Relaxed structures from a DFT study of interstitial O in PbS (Fm-3m)

They can include metastable forms and reference structures, such as a clean host or a free molecule. Learned potentials proposed many of the starting structures, and made any amorphous part.

A periodic cell (OPb27S27, charge -2), relaxed in r2SCAN+rVV10 with forces of up to 0.11 eV/Å left:
55
Lattice="8.9129 0 -8.9129 0 8.9129 -8.9129 8.9129 8.9129 0" pbc="T T T"
S 11.705 11.7 -15.039
S 15.032 15.056 -15.035
S 8.922 8.906 -14.858
Pb 14.717 12.056 -14.71
Pb 12.036 14.687 -14.698
O 13.368 13.355 -13.37
Pb 12.025 12.058 -12.019
Pb 14.702 14.68 -12.033
S 8.907 5.934 -11.877
Pb 11.867 5.959 -11.871
S 5.926 8.903 -11.902
Pb 8.911 8.906 -11.892
S 11.885 8.94 -11.884
Pb 5.964 11.865 -11.861
S 8.899 11.868 -11.879
S 15.039 11.699 -11.704
S 11.704 15.055 -11.703
Pb 5.938 2.969 -8.872
S 8.916 2.959 -8.916
Pb 2.978 5.94 -8.867
S 5.946 5.936 -8.918
Pb 8.912 5.935 -8.913
S 11.873 5.937 -8.913
S 2.97 8.908 -8.906
Pb 5.934 8.909 -8.915
S 8.914 8.905 -8.913
Pb 11.892 8.908 -8.911
S 14.854 8.903 -8.925
S 5.947 11.867 -8.932
Pb 8.908 11.877 -8.905
S 11.878 11.872 -8.896
S 8.913 14.846 -8.915
S 8.913 5.939 -5.952
Pb 5.958 5.96 -5.958
S 8.935 11.868 -5.951
Pb 11.861 11.865 -5.961
Pb 5.938 0.049 -5.943
S 5.922 2.999 -5.926
Pb 8.872 2.974 -5.936
Pb 0.047 5.934 -5.933
S 2.992 5.923 -5.925
Pb 2.981 8.874 -5.937
S 5.944 8.935 -5.944
Pb 8.916 8.91 -5.931
S 11.899 8.911 -5.93
Pb 2.97 0.049 -2.973
Pb 0.042 2.97 -2.98
S 2.991 2.999 -2.99
S 5.922 5.926 -2.993
Pb 8.87 5.94 -2.979
Pb 5.937 8.877 -2.979
S 8.902 8.907 -2.973
Pb 2.98 2.969 -0.042
Pb 5.934 5.936 -0.044
Pb 8.911 8.908 -0.004

A periodic cell (OPb27S27), relaxed in r2SCAN+rVV10 with forces of up to 0.40 eV/Å left:
55
Lattice="8.9129 0 -8.9129 0 8.9129 -8.9129 8.9129 8.9129 0" pbc="T T T"
O 12.59 11.472 -15.64
S 8.858 8.892 -14.89
Pb 11.896 8.968 -14.861
S 14.808 14.857 -14.904
Pb 8.929 5.957 -14.846
S 11.551 12.127 -14.52
S 8.88 5.946 -11.912
Pb 11.904 5.955 -11.874
S 5.93 8.889 -11.919
Pb 8.924 8.906 -11.883
S 11.88 8.894 -11.864
S 8.884 11.89 -11.881
S 14.816 11.857 -11.919
Pb 8.939 14.844 -11.882
Pb 14.865 14.836 -11.893
S 11.842 14.889 -11.9
Pb 11.894 17.813 -11.884
Pb 11.919 11.838 -11.696
S 5.935 5.935 -8.961
S 2.964 8.865 -8.951
S 6.014 11.866 -9.001
S 8.951 2.95 -8.898
Pb 8.953 5.923 -8.895
S 11.877 5.929 -8.93
Pb 2.999 5.957 -8.891
Pb 5.974 8.879 -8.938
S 8.911 8.894 -8.943
Pb 11.91 8.888 -8.908
S 14.85 8.896 -8.945
Pb 8.925 11.876 -8.946
Pb 14.87 11.875 -8.939
S 8.902 14.848 -8.938
Pb 5.983 14.856 -8.924
Pb 8.934 17.812 -8.922
S 11.919 11.863 -8.837
Pb 8.726 2.94 -5.987
S 5.839 2.961 -5.985
S 8.861 5.966 -5.957
S 2.935 6.125 -5.972
S 5.929 8.872 -5.975
Pb 14.856 8.898 -5.957
Pb 6.021 11.857 -6.044
Pb 2.951 2.988 -5.939
Pb 5.944 5.952 -5.936
Pb 11.895 6.07 -5.927
Pb 8.907 8.909 -5.944
S 11.845 8.991 -5.95
S 8.901 11.885 -5.938
S 2.933 2.98 -3.022
Pb 5.961 2.964 -3.015
S 5.907 5.932 -3.01
Pb 5.963 8.9 -2.98
S 8.896 8.911 -2.996
Pb 8.907 11.875 -2.994
Pb 3.04 2.939 -0.142

A periodic cell (OPb27S27), relaxed in r2SCAN+rVV10 with forces of up to 0.41 eV/Å left:
55
Lattice="8.9129 0 -8.9129 0 8.9129 -8.9129 8.9129 8.9129 0" pbc="T T T"
Pb 8.91 8.887 -17.774
Pb 5.966 8.886 -14.823
S 8.962 8.918 -14.764
Pb 8.879 11.844 -14.846
S 11.92 11.899 -14.806
Pb 14.819 11.861 -14.848
S 14.908 14.843 -14.787
Pb 17.794 14.845 -14.85
S 11.538 8.968 -12.187
Pb 11.82 5.971 -11.909
Pb 11.812 11.875 -11.922
Pb 17.777 11.865 -11.883
Pb 14.8 14.806 -11.883
Pb 11.85 17.79 -11.87
S 8.919 5.921 -11.793
S 5.841 8.887 -11.837
Pb 8.7 8.858 -11.799
S 8.926 11.894 -11.817
S 14.879 11.859 -11.814
S 11.914 14.832 -11.818
O 12.684 8.631 -11.024
S 2.997 8.9 -8.969
Pb 11.846 2.976 -8.936
Pb 8.883 5.901 -8.903
Pb 5.945 8.88 -8.868
S 8.944 8.896 -8.853
Pb 8.884 11.859 -8.913
Pb 14.817 11.865 -8.911
Pb 5.911 14.811 -8.913
Pb 11.848 14.808 -8.925
S 8.954 2.952 -8.839
S 5.98 5.921 -8.836
S 11.913 5.907 -8.821
Pb 11.954 8.865 -8.753
S 14.942 8.892 -8.809
S 5.987 11.864 -8.839
S 11.922 11.87 -8.846
S 8.945 14.84 -8.822
Pb 3.011 8.879 -6.11
Pb 11.849 11.877 -5.95
S 5.983 2.952 -5.872
S 3.028 5.926 -5.902
Pb 5.912 5.901 -5.937
S 8.951 5.948 -5.869
Pb 11.84 5.91 -5.943
S 5.96 8.898 -5.897
Pb 8.881 8.89 -5.937
S 8.95 11.878 -5.874
S 11.933 8.915 -5.837
Pb 5.882 2.967 -2.968
Pb 8.875 5.901 -2.973
S 3.001 3.112 -2.908
S 5.998 5.893 -2.905
Pb 6.051 8.861 -2.859
S 8.962 8.912 -2.881

A periodic cell (OPb27S27), relaxed in r2SCAN+rVV10 with forces of up to 0.25 eV/Å left:
55
Lattice="8.9129 0 -8.9129 0 8.9129 -8.9129 8.9129 8.9129 0" pbc="T T T"
Pb 14.782 11.84 -14.874
S 11.891 11.869 -14.81
S 14.868 14.828 -14.799
Pb 17.766 14.795 -14.848
S 8.862 8.891 -14.715
Pb 11.763 8.872 -14.736
S 5.962 8.911 -11.855
Pb 14.806 8.878 -11.877
Pb 17.782 11.838 -11.879
Pb 11.836 11.87 -11.903
S 11.886 14.826 -11.856
Pb 14.8 14.825 -11.886
S 8.92 5.917 -11.818
Pb 8.845 8.879 -11.849
S 11.92 8.9 -11.841
S 8.94 11.871 -11.812
S 14.887 11.879 -11.839
S 3.3 9.08 -9.229
Pb 11.863 3.02 -8.953
Pb 8.886 5.889 -8.905
S 11.919 6 -8.876
Pb 6.116 8.849 -8.856
Pb 11.868 8.901 -8.922
S 14.787 8.915 -8.895
S 5.982 11.903 -8.865
Pb 8.883 11.884 -8.917
Pb 14.799 11.88 -8.933
S 11.905 12.065 -8.867
Pb 11.834 14.891 -8.926
S 8.941 2.94 -8.841
S 5.996 5.92 -8.847
S 8.988 8.879 -8.8
Pb 17.678 8.873 -8.832
S 8.921 14.797 -8.844
O 2.16 8.595 -8.136
Pb 11.831 5.885 -5.959
S 11.88 8.887 -6.022
Pb 11.827 11.886 -5.977
Pb 8.858 2.945 -5.936
S 5.956 2.953 -5.896
S 2.979 5.908 -5.878
Pb 5.881 5.9 -5.936
S 8.918 5.922 -5.867
S 5.948 8.888 -5.928
Pb 8.865 8.88 -5.91
Pb 14.783 8.879 -5.912
S 8.917 11.871 -5.866
Pb 11.807 8.854 -3.139
Pb 5.884 2.934 -2.975
Pb 2.926 5.897 -2.986
Pb 8.859 5.905 -2.954
S 3.002 2.99 -2.936
S 5.958 5.937 -2.921
S 8.955 8.889 -2.863
Pb 5.91 5.905 -0.009

A periodic cell (OPb27S27), relaxed in r2SCAN+rVV10 with forces of up to 0.38 eV/Å left:
55
Lattice="8.9129 0 -8.9129 0 8.9129 -8.9129 8.9129 8.9129 0" pbc="T T T"
Pb 11.891 11.874 -17.786
Pb 14.867 14.853 -17.775
S 9.258 8.815 -15.219
S 11.866 11.893 -14.863
S 14.815 14.824 -14.866
Pb 8.953 11.82 -14.842
Pb 14.881 11.905 -14.811
Pb 11.903 14.836 -14.813
O 8.112 9.045 -14.042
Pb 8.915 2.993 -11.874
S 8.856 5.921 -11.912
S 11.797 8.901 -11.916
S 8.862 11.898 -11.896
S 14.797 11.877 -11.893
Pb 8.922 14.818 -11.873
S 11.829 14.836 -11.905
Pb 5.942 5.923 -11.836
Pb 11.885 5.941 -11.839
Pb 2.934 8.912 -11.832
S 5.815 8.901 -11.82
Pb 14.828 8.907 -11.847
Pb 5.942 11.894 -11.836
Pb 11.881 11.884 -11.838
Pb 8.817 8.915 -11.742
S 8.855 2.974 -8.966
S 8.867 14.802 -8.954
Pb 5.941 2.968 -8.868
Pb 2.981 5.942 -8.873
S 5.896 5.924 -8.926
Pb 8.928 5.918 -8.886
S 11.84 5.923 -8.932
S 2.94 8.887 -8.921
Pb 5.916 8.911 -8.86
S 8.903 8.886 -8.867
Pb 11.876 8.913 -8.878
S 14.842 8.901 -8.9
S 5.894 11.878 -8.923
Pb 8.926 11.886 -8.893
S 11.838 11.864 -8.929
S 5.889 2.972 -5.953
S 8.879 5.761 -5.973
S 2.949 5.895 -5.968
Pb 8.922 8.912 -5.952
S 11.829 8.893 -5.973
S 8.88 11.89 -5.98
Pb 2.991 2.973 -5.902
Pb 0.06 5.913 -5.943
Pb 5.98 5.904 -5.899
Pb 3.167 8.928 -5.869
S 6.018 8.891 -5.917
Pb 14.724 8.913 -5.826
S 8.82 8.906 -3.068
S 2.917 2.96 -2.983
S 5.882 5.921 -2.981
Pb 8.845 8.929 -0.208

A periodic cell (OPb64S64, charge -2), relaxed in r2SCAN+rVV10:
129
Lattice="-11.8838 0 11.8838 0 11.8838 11.8838 -11.8838 11.8838 0" pbc="T T T"
Pb -0.002 0.002 0.004
Pb -2.967 2.968 0.004
Pb -5.932 5.936 0.05
Pb -8.922 8.926 0.05
Pb -2.967 0.002 2.968
Pb -5.952 2.982 2.979
S -2.967 2.968 2.967
Pb -0.003 2.968 2.968
S -5.947 5.949 3.018
Pb -2.978 5.953 2.979
Pb -11.876 8.905 2.978
S -8.905 8.907 3.021
S -11.885 11.886 2.969
Pb -8.901 11.878 2.98
Pb -5.929 0.054 5.93
Pb -8.914 2.971 5.941
S -5.945 3.019 5.946
S -8.923 5.939 5.93
S -3.017 5.949 5.947
Pb -0.049 5.935 5.933
Pb -14.804 8.925 5.932
S -11.833 8.908 5.949
S -5.929 8.928 5.929
S -8.905 11.839 5.949
S -14.825 11.914 5.942
S -11.909 14.828 5.943
Pb -8.923 14.805 5.931
Pb -2.978 2.981 5.952
Pb -5.957 5.96 5.957
Pb -8.896 8.899 5.958
Pb -11.874 11.879 5.952
Pb -8.925 0.054 8.926
Pb -11.874 2.982 8.902
S -8.908 3.019 8.909
Pb -14.803 5.935 8.922
S -11.836 5.949 8.907
S -5.93 5.938 8.924
Pb -8.897 5.959 8.897
S -14.841 8.892 8.888
Pb -11.891 8.916 8.917
S -8.925 8.928 8.925
Pb -5.956 8.899 8.898
S -3.02 8.908 8.906
Pb -0.049 8.926 8.924
S -5.949 11.839 8.905
S -17.849 11.906 8.888
Pb -14.886 11.855 8.907
S -11.896 11.897 8.918
Pb -8.915 11.897 8.916
Pb -2.98 11.878 8.902
S -14.844 14.842 8.916
S -8.89 14.845 8.891
Pb -5.93 14.805 8.923
Pb -17.825 14.854 8.914
Pb -11.853 14.887 8.909
Pb -14.85 17.824 8.913
S -11.899 17.849 8.891
S -8.906 5.949 11.836
S -5.948 8.907 11.834
S -11.887 2.968 11.887
Pb -8.902 2.981 11.875
S -14.825 5.942 11.913
Pb -11.875 5.953 11.876
S -17.85 8.892 11.897
Pb -14.886 8.91 11.851
S -11.898 8.918 11.899
Pb -8.916 8.917 11.891
Pb -2.978 8.904 11.877
S -20.796 11.914 11.913
Pb -17.831 11.855 11.852
S -14.859 11.88 11.879
Pb -11.884 11.885 11.884
S -8.918 11.898 11.897
Pb -5.952 11.878 11.874
S -2.968 11.886 11.885
S -17.821 14.842 11.894
S -5.943 14.827 11.91
Pb -14.855 14.856 11.883
S -11.881 14.86 11.881
Pb -8.908 14.886 11.854
Pb -17.825 17.824 11.889
S -14.841 17.821 11.896
Pb -11.855 17.832 11.855
S -8.89 17.849 11.9
S -11.911 20.795 11.911
S -11.913 5.942 14.825
Pb -8.921 5.935 14.805
Pb -17.822 8.916 14.847
S -14.84 8.918 14.84
S -8.888 8.891 14.841
Pb -5.931 8.925 14.805
S -17.82 11.897 14.841
S -5.941 11.914 14.825
S -20.795 14.828 14.829
S -8.916 14.842 14.844
S -17.846 17.849 14.838
S -11.896 17.821 14.842
S -14.827 20.795 14.827
Pb -11.85 8.91 14.888
Pb -14.854 11.885 14.854
S -11.879 11.88 14.859
Pb -8.907 11.854 14.887
Pb -17.829 14.887 14.884
S -14.856 14.859 14.857
Pb -11.882 14.856 14.856
Pb -14.882 17.831 14.883
Pb -8.912 17.824 14.851
S -20.981 17.64 17.639
S -17.638 20.986 17.639
Pb -14.846 8.917 17.822
Pb -17.821 11.897 17.823
S -14.841 11.897 17.82
Pb -11.851 11.854 17.831
S -8.887 11.906 17.85
S -17.846 14.844 17.847
S -11.894 14.842 17.822
Pb -14.883 14.887 17.83
S -14.837 17.849 17.847
Pb -11.888 17.824 17.827
S -11.897 8.891 17.85
Pb -17.977 17.983 17.979
Pb -20.644 20.646 17.979
O -19.31 19.313 19.312
Pb -20.644 17.983 20.646
Pb -17.976 20.646 20.646
S -11.913 11.915 20.797
S -14.827 14.827 20.795
S -17.638 17.639 20.983
S -20.983 20.986 20.984

A periodic cell (OPb64S64), relaxed in r2SCAN+rVV10 with forces of up to 0.17 eV/Å left:
129
Lattice="-11.8838 0 11.8838 0 11.8838 11.8838 -11.8838 11.8838 0" pbc="T T T"
Pb -0.162 2.954 2.941
S -11.888 11.92 2.946
S -3.094 2.985 2.964
S -5.967 5.947 2.964
Pb -8.925 5.954 2.977
Pb -2.99 5.952 2.967
Pb -11.889 8.923 2.965
S -8.909 8.918 2.954
Pb -8.921 2.982 5.94
S -5.968 2.981 5.928
Pb -2.979 2.981 5.942
Pb -5.948 5.947 5.936
Pb -11.894 5.96 5.948
S -2.988 5.963 5.937
Pb -14.854 8.923 5.941
S -11.892 8.943 5.936
Pb -8.916 8.92 5.94
S -5.952 8.92 5.935
S -14.85 11.903 5.927
Pb -11.871 11.909 5.921
S -8.899 11.921 5.933
S -8.93 5.979 5.955
S -11.913 14.888 5.96
Pb -8.89 14.836 6.096
S -8.902 2.969 8.924
Pb -5.931 2.978 8.893
Pb -14.858 5.957 8.91
S -11.891 5.959 8.921
Pb -8.917 5.952 8.912
S -5.952 5.957 8.902
Pb -2.972 5.956 8.906
Pb -17.823 8.915 8.907
S -14.86 8.927 8.903
Pb -11.892 8.924 8.906
S -8.918 8.923 8.911
Pb -5.939 8.92 8.909
S -2.976 8.928 8.904
S -17.824 11.892 8.904
Pb -14.849 11.888 8.898
S -11.885 11.903 8.896
Pb -8.912 11.884 8.922
S -5.942 11.894 8.909
S -14.853 14.869 8.898
Pb -11.894 14.867 8.915
Pb -5.939 14.859 8.923
S -11.894 17.846 8.918
Pb -8.92 17.837 8.923
S -8.919 14.869 9.026
S -20.804 11.854 11.835
Pb -20.763 14.819 11.821
S -17.794 14.867 11.839
S -11.893 2.971 11.9
Pb -11.877 5.937 11.899
S -14.858 5.951 11.878
S -8.908 5.955 11.898
Pb -5.94 5.95 11.872
S -17.827 8.924 11.871
Pb -14.856 8.915 11.873
S -11.888 8.921 11.878
Pb -8.916 8.929 11.877
S -5.946 8.927 11.873
Pb -2.976 8.92 11.87
Pb -17.817 11.88 11.865
S -14.862 11.891 11.867
Pb -11.88 11.89 11.879
S -8.92 11.891 11.877
Pb -5.947 11.888 11.877
S -2.983 11.893 11.868
Pb -14.845 14.863 11.865
S -11.883 14.866 11.9
Pb -8.923 14.861 11.904
S -5.946 14.866 11.875
Pb -2.991 14.861 11.873
S -14.859 17.84 11.879
Pb -11.889 17.832 11.881
S -8.919 17.828 11.901
Pb -5.947 17.829 11.883
S -11.891 20.804 11.879
O -20.137 14.175 14.182
Pb -8.903 6.098 14.835
Pb -17.819 8.902 14.847
S -14.858 8.92 14.846
Pb -5.942 8.929 14.847
Pb -20.754 11.83 14.8
S -17.788 11.854 14.85
Pb -14.841 11.88 14.845
S -11.879 11.917 14.841
S -5.946 11.895 14.848
Pb -2.988 11.882 14.844
Pb -17.774 14.817 14.81
S -14.879 14.854 14.831
S -17.847 17.839 14.838
Pb -14.862 17.836 14.849
S -14.864 20.809 14.845
S -11.911 5.981 14.866
Pb -11.89 8.924 14.851
S -8.925 9.025 14.853
Pb -8.922 11.907 14.852
Pb -11.891 14.865 14.856
S -8.969 14.898 14.899
Pb -5.971 14.863 14.855
S -11.904 17.862 14.861
S -21.096 15.132 15.147
Pb -11.882 5.943 17.818
Pb -14.853 8.92 17.825
S -11.896 8.941 17.823
Pb -8.918 8.923 17.822
Pb -17.818 11.886 17.82
S -14.85 11.903 17.813
Pb -11.883 11.893 17.816
S -8.911 11.918 17.808
Pb -5.941 11.89 17.813
S -17.853 14.855 17.821
Pb -14.859 14.861 17.824
S -11.915 14.884 17.844
Pb -17.847 17.82 17.813
S -14.874 17.844 17.818
S -20.819 17.863 17.843
S -17.833 20.805 17.817
Pb -11.892 8.92 20.786
Pb -14.854 11.888 20.786
S -11.887 11.903 20.778
Pb -8.911 11.878 20.774
S -14.859 14.87 20.787
Pb -11.892 14.864 20.793
S -17.835 17.836 20.787
S -20.802 20.803 20.787
Pb -11.887 11.885 23.752
Pb -20.799 20.788 23.751

A periodic cell (OPb64S64), relaxed in r2SCAN+rVV10 with forces of up to 0.16 eV/Å left:
129
Lattice="-11.8838 0 11.8838 0 11.8838 11.8838 -11.8838 11.8838 0" pbc="T T T"
Pb -2.98 2.99 0.012
Pb -2.973 0.009 2.978
Pb -5.943 2.972 2.982
S -2.969 2.978 2.981
Pb -8.914 5.942 2.972
S -5.94 5.945 2.987
Pb -2.97 5.943 2.994
S -8.916 8.917 2.967
Pb -5.958 8.916 2.995
S -11.881 11.895 2.969
S -11.874 8.921 5.836
Pb -5.938 0.01 5.949
Pb -8.904 2.974 5.943
S -8.9 5.945 5.947
Pb -8.89 8.916 5.928
Pb -11.881 11.904 5.92
S -11.875 14.864 5.944
S -5.932 2.977 5.955
Pb -5.934 5.942 5.954
S -2.961 5.954 5.969
Pb -14.849 8.922 5.951
S -5.922 8.92 5.964
Pb -2.962 8.922 5.965
S -14.847 11.895 5.952
S -8.903 11.89 5.951
Pb -14.85 14.862 5.955
Pb -11.877 17.828 5.963
Pb -11.811 8.895 8.726
Pb -8.911 0.009 8.915
Pb -11.877 2.991 8.908
S -8.907 2.978 8.917
Pb -8.894 5.943 8.917
Pb -14.838 5.976 8.933
S -11.858 5.953 8.916
S -5.92 5.954 8.927
Pb -17.821 8.921 8.922
S -14.827 8.937 8.946
S -8.906 8.916 8.898
Pb -5.924 8.922 8.926
S -2.967 8.933 8.922
Pb 0 8.93 8.928
S -17.821 11.894 8.925
Pb -14.849 11.88 8.922
S -11.879 11.919 8.905
Pb -8.911 11.888 8.924
S -5.934 11.893 8.928
Pb -17.817 14.861 8.922
S -14.85 14.875 8.922
Pb -11.88 14.865 8.913
S -8.907 14.861 8.92
Pb -14.842 17.832 8.931
S -11.869 17.853 8.936
S -12.227 9.018 11.543
Pb -11.927 11.911 11.845
Pb -11.891 0.011 11.882
Pb -8.908 2.99 11.888
S -11.89 3.086 11.883
S -8.874 5.932 11.886
S -14.856 5.952 11.914
Pb -11.879 5.965 11.894
S -17.937 8.919 11.897
Pb -8.811 8.901 11.938
S -5.884 8.916 11.92
Pb -2.962 8.929 11.889
S -20.804 11.894 11.89
Pb -17.852 11.902 11.89
S -14.866 11.918 11.892
S -8.914 11.875 11.894
Pb -5.945 11.891 11.894
S -2.963 11.908 11.894
Pb -8.92 14.846 11.888
S -17.83 14.863 11.896
Pb -14.86 14.864 11.893
S -11.899 14.89 11.874
S -5.95 14.861 11.896
Pb -17.81 17.828 11.895
Pb -11.888 17.834 11.883
S -8.91 17.819 11.89
Pb -5.969 17.814 11.894
S -14.836 17.853 11.904
Pb -8.942 20.804 11.896
S -11.906 20.852 11.87
Pb -15.043 8.894 11.959
O -11.094 8.615 12.685
Pb -11.875 20.805 14.83
Pb -11.883 2.992 14.864
S -11.886 5.934 14.898
Pb -8.914 5.95 14.857
S -14.867 8.916 14.867
S -8.85 8.915 14.917
Pb -20.797 11.893 14.858
S -17.82 11.889 14.868
Pb -14.847 11.888 14.861
S -11.877 11.876 14.859
Pb -8.92 11.881 14.852
S -5.941 11.89 14.866
Pb -11.883 14.847 14.852
S -20.791 14.861 14.863
Pb -17.824 14.861 14.867
S -14.85 14.861 14.866
S -8.911 14.856 14.86
S -17.824 17.828 14.87
Pb -14.85 17.834 14.863
S -11.881 17.821 14.862
Pb -17.797 20.801 14.886
S -14.829 20.805 14.865
Pb -11.835 8.902 14.966
Pb -17.818 11.896 17.837
S -14.844 11.894 17.838
Pb -11.878 11.893 17.828
S -8.906 11.89 17.832
Pb -20.787 14.861 17.83
S -17.816 14.862 17.839
Pb -14.849 14.867 17.837
S -11.875 14.863 17.823
S -20.784 17.829 17.831
Pb -17.816 17.828 17.838
S -14.841 17.838 17.848
Pb -11.876 17.815 17.803
S -11.852 8.917 17.892
Pb -20.769 20.801 17.859
S -17.802 20.804 17.853
Pb -14.85 11.909 20.806
S -11.879 11.909 20.81
Pb -17.819 14.866 20.806
S -14.846 14.879 20.81
Pb -20.793 17.832 20.804
S -17.808 17.837 20.814
S -20.793 20.805 20.823

A periodic cell (OPb27S27), relaxed in r2SCAN+rVV10 with forces of up to 0.28 eV/Å left:
55
Lattice="8.9129 0 -8.9129 0 8.9129 -8.9129 8.9129 8.9129 0" pbc="T T T"
S 11.438 11.616 -14.879
Pb 11.948 14.833 -14.858
Pb 5.952 8.912 -14.848
S 8.999 8.851 -14.849
O 12.839 12.521 -14.772
S 14.89 14.981 -14.833
Pb 5.949 5.946 -11.882
S 8.932 5.95 -11.868
S 5.969 8.9 -11.854
Pb 8.93 8.911 -11.908
S 11.911 8.887 -11.87
S 8.912 11.885 -11.874
Pb 11.886 11.859 -11.915
Pb 8.916 14.854 -11.88
S 11.907 14.852 -11.872
Pb 11.899 17.803 -11.888
Pb 5.935 11.876 -11.82
S 14.875 11.863 -11.819
S 11.909 11.841 -9.002
S 8.942 2.964 -8.948
S 5.97 5.931 -8.898
Pb 8.927 5.943 -8.927
S 11.909 5.911 -8.902
Pb 0.013 8.899 -8.895
S 2.996 8.871 -8.912
Pb 5.96 8.913 -8.909
S 8.943 8.897 -8.912
Pb 11.9 8.867 -8.924
S 14.886 8.896 -8.899
Pb 2.941 11.842 -8.901
S 5.976 11.868 -8.883
Pb 8.912 11.869 -8.934
Pb 14.853 11.866 -8.944
Pb 5.943 14.846 -8.903
S 8.936 14.849 -8.904
Pb 11.887 14.828 -8.944
S 9.09 11.823 -5.956
Pb 11.903 11.831 -5.985
S 5.876 3.062 -5.885
Pb 8.672 3.055 -5.921
S 2.954 5.845 -5.928
S 8.857 5.9 -5.928
Pb 0.029 5.961 -5.946
Pb 5.939 5.987 -5.935
Pb 3.006 8.768 -5.938
S 11.955 8.845 -5.932
Pb 8.938 8.886 -5.944
S 5.989 9.004 -5.916
Pb 6.17 11.925 -5.923
Pb 2.976 5.901 -2.953
Pb 5.962 8.908 -2.958
S 8.941 8.905 -2.958
S 2.976 2.948 -2.927
Pb 0.02 2.962 -2.942
S 5.959 5.933 -2.938

A periodic cell (OPb64S64), relaxed in r2SCAN+rVV10 with forces of up to 0.23 eV/Å left:
129
Lattice="-11.8838 0 11.8838 0 11.8838 11.8838 -11.8838 11.8838 0" pbc="T T T"
Pb -11.883 11.88 0.002
S -11.899 11.878 2.886
Pb -5.934 2.972 2.974
S -2.958 2.973 2.977
Pb -8.9 5.946 2.977
S -5.931 5.941 2.97
Pb -11.878 8.902 2.975
S -8.912 8.911 2.97
Pb -8.908 11.883 2.975
Pb -11.881 14.853 2.976
Pb -11.901 11.857 5.846
Pb -8.906 2.966 5.944
S -8.906 5.94 5.944
Pb -5.936 5.938 5.939
S -2.964 5.933 5.941
S -11.9 8.891 5.908
S -5.956 8.914 5.933
S -14.889 11.868 5.909
S -8.942 11.888 5.931
Pb -5.946 11.885 5.941
S -5.928 2.967 5.95
Pb -14.838 8.916 5.959
Pb -8.923 8.917 5.954
Pb -14.837 14.84 5.954
S -11.873 14.831 5.977
S -12.21 11.525 8.69
S -8.879 2.964 8.918
Pb -5.948 2.979 8.914
S -11.875 5.816 8.91
Pb -14.845 5.938 8.912
Pb -8.883 5.926 8.918
S -5.931 5.942 8.911
Pb -2.965 5.956 8.912
Pb -17.817 8.916 8.911
S -14.849 8.919 8.884
S -8.92 8.893 8.92
Pb -5.939 8.912 8.914
S -2.99 8.902 8.887
S -17.952 11.884 8.896
Pb -15.033 11.917 8.943
Pb -8.862 11.948 8.932
S -5.95 11.903 8.916
S -14.822 14.837 8.924
S -8.838 14.893 8.918
Pb -11.827 14.979 8.94
S -11.87 17.892 8.914
Pb -11.823 8.708 8.952
O -11.211 12.657 9.387
S -2.985 11.89 11.848
Pb -14.847 2.97 11.887
S -11.875 2.957 11.921
Pb -11.87 5.918 11.907
S -8.901 5.932 11.886
Pb -17.81 5.95 11.891
S -14.845 5.953 11.88
Pb -20.787 8.921 11.886
S -17.811 8.917 11.873
Pb -14.829 8.928 11.86
S -11.86 8.891 11.87
Pb -8.894 8.906 11.894
S -5.928 8.916 11.874
S -20.825 11.881 11.874
Pb -17.838 11.885 11.898
S -14.891 11.904 11.867
Pb -11.847 11.927 11.876
S -8.905 11.88 11.894
Pb -5.925 11.888 11.895
Pb -20.791 14.853 11.888
S -17.816 14.858 11.893
Pb -14.854 14.869 11.892
S -11.88 14.884 11.933
Pb -8.893 14.875 11.898
S -5.928 14.862 11.896
Pb -17.814 17.828 11.893
S -14.846 17.838 11.879
S -8.901 17.829 11.886
Pb -11.872 17.857 11.9
Pb -14.848 20.8 11.884
S -11.877 20.805 11.863
S -14.853 8.916 14.827
Pb -11.873 8.908 14.844
S -17.832 11.883 14.845
Pb -14.854 11.884 14.841
S -11.88 11.892 14.764
S -5.949 11.883 14.849
S -14.859 20.797 14.835
Pb -14.849 5.941 14.853
S -11.876 5.941 14.853
Pb -17.819 8.911 14.851
S -8.914 8.907 14.854
Pb -8.907 11.883 14.855
Pb -2.981 11.883 14.855
S -20.784 14.851 14.862
Pb -17.821 14.856 14.859
S -14.847 14.856 14.862
Pb -11.881 14.859 14.854
S -8.896 14.853 14.864
Pb -20.785 17.827 14.86
S -17.815 17.825 14.854
Pb -14.85 17.828 14.855
S -11.877 17.829 14.855
Pb -17.818 20.795 14.859
Pb -11.879 5.947 17.824
Pb -14.856 8.907 17.812
S -11.898 8.902 17.795
Pb -8.911 8.914 17.822
S -14.879 11.877 17.796
Pb -11.891 11.874 17.826
S -8.944 11.882 17.817
Pb -5.958 11.879 17.817
S -11.876 14.838 17.842
Pb -20.792 14.858 17.823
S -17.815 14.854 17.83
Pb -14.856 14.852 17.822
S -20.793 17.828 17.825
Pb -17.822 17.826 17.822
S -14.849 17.818 17.822
Pb -11.876 17.803 17.821
S -17.835 20.795 17.814
S -11.933 11.859 20.73
Pb -11.881 8.922 20.79
Pb -14.862 11.882 20.78
Pb -8.935 11.884 20.797
S -14.829 14.847 20.799
Pb -11.884 14.82 20.795
Pb -17.805 14.874 20.798
S -17.812 17.838 20.794
Pb -20.771 17.864 20.801
S -20.795 20.799 20.79
